Calculated properties

Compound  Symmetry  Case  Method  Remark  Result  expt.
MgCoAs  Pnma  -  r2SCAN+rVV10  doubtful: it includes the strain energy of another functional's geometry  ΔE_f -0.36 eV per atom  -
211 MAX phase Nb₂AlC  -  Sn-on-Al substitution (SnAl), 25% Sn-doped  WC  -  DOS near E_F (about ±0.4 eV) 0.416 states/eV per atom  -
CdGe₂O₅  P-1, triclinic  -  r2SCAN+D3(BJ)-ATM  -  volume per atom 11.1 A^3/atom  -
Ti₁₀TaNb  C2/m, monoclinic  -  r2SCAN  -  DOS near E_F (about ±0.4 eV) 1.457 states/eV per atom; E_mix (ref. Ti₅Ta and Ti₅Nb, both Cmmm) 0.719 meV atom⁻¹  -
Cs₂TlSb  Imm2, orthorhombic  -  PBEsol  doubtful: the gap is so narrow that the bands may be crossed or inverted  computed energy gap 0.09 eV  -
TlGeI₃  Pnma, orthorhombic  neutral Tl vacancy (VTl), calculated in a cell of 40 atoms  HSE06  -  computed max. energy gap near E_F 2.522 eV; computed HOMO-LUMO energy gap ΔE_HL 0.000 eV  -
Tl₂Te  Cmcm, orthorhombic  -  PBEsol  -  volume per atom 34.5 A^3/atom  Tl2Te (C2/c): volume 32.68 Å³/atom (293 K, diffraction)
KB3H8  P21/m  Zn substituting for B (4-fold site), 8.33% Zn  PBEsol+D3(BJ)  -  net magnetic moment of the simulation cell (spin only) 1 Bohr magnetons; largest local magnetic moment (spin contribution) 0.142 Bohr magnetons  -
Pt6AgSn  P4/mmm  Li substituting for Ag, 1 in 4  LDA  -  DOS near E_F (about ±0.4 eV) 0.833 states/eV per atom  -
Sn₂BiSbSe₄S  Cm, monoclinic  -  PET-OMAD-S+D3(BJ) (machine-learned potential)  -  highest phonon frequency at q = 0 for the cell used in the calculation 202.2 cm⁻¹  -
Ti₂Ir₆B  Fm-3m, cubic  vanadium-on-Ti substitution, 1 of 8 replaced  r2SCAN  -  energy of substitution 1.83 eV  -
NiV₂S₄  C2/m, monoclinic  (010) surface, film thickness 7.9 Å  HSE06  -  computed energy gap 0.00 eV  -
Pd₇Cu  Fm-3m, cubic  Co-on-Cu substitution (CoCu), 1 of 4 replaced  HSE06  -  spin polarization ratio near the Fermi energy -68.43 %; largest local magnetic moment (spin contribution) 2.575 Bohr magnetons  -
In₆Al₇  R-3m, rhombohedral  Pb-on-In substitution (PbIn) (16-fold site), 1 of 24 replaced  r2SCAN  doubtful  DOS near E_F (about ±0.4 eV) 0.384 states/eV per atom  -
Nb₂Pd₄InGa  Pmmm, orthorhombic  Zn-on-Pd substitution (ZnPd), 1 of 16 replaced  HSE06  doubtful: it includes the strain energy of another functional's geometry  energy of substitution 1.06 eV  -
FrNa₂P  Pmmn, orthorhombic  -  HSE06  -  computed energy gap 0.61 eV  -
Ru₂B₃  P6₃/mmc, hexagonal  Hf-on-Ru substitution (HfRu), 1 of 16 replaced  r2SCAN  -  energy of substitution 0.99 eV  -
Ca₃Pd₂In₃Ge  P-62m, hexagonal  (10-10) surface, film thickness 13.1 Å  HSE12s  doubtful: it includes the strain energy of another functional's geometry  E_surf 0.83 J m-2  -
LaMnGe  P4/nmm, tetragonal  Sn-on-Ge substitution (SnGe), 1 of 8 replaced  PBEsol  -  DOS near E_F (about ±0.4 eV) 0.967 states/eV per atom; spin polarization ratio near the Fermi energy -40.84 %; net magnetic moment of the simulation cell (spin only) 14.12 Bohr magnetons; largest local magnetic moment (spin contribution) 2.090 Bohr magnetons  -
double perovskite La₂ZnTiO₆  -  -  r2SCAN+rVV10  -  ΔE_f -3.34 eV per atom  -
ZrSe₂  R-3m, rhombohedral  nanosheet, thickness of 3 layers  r2SCAN+D3(BJ)  -  cleavage energy 0.34 J m-2  -
DyAgTe2  P-421m  (100) surface, 3.5 Å film  PBEsol  -  vacuum work function 5.03 eV  -
Cs₂CdAsH  P2₁/m, monoclinic  -  PET-OMat-S (machine-learned potential)  -  volume per atom 36.2 A^3/atom  -
SbSeCl  P6₃mc, hexagonal  nanosheet, thickness of 2 layers  HSE06+D3  -  cleavage energy 0.22 J m-2  -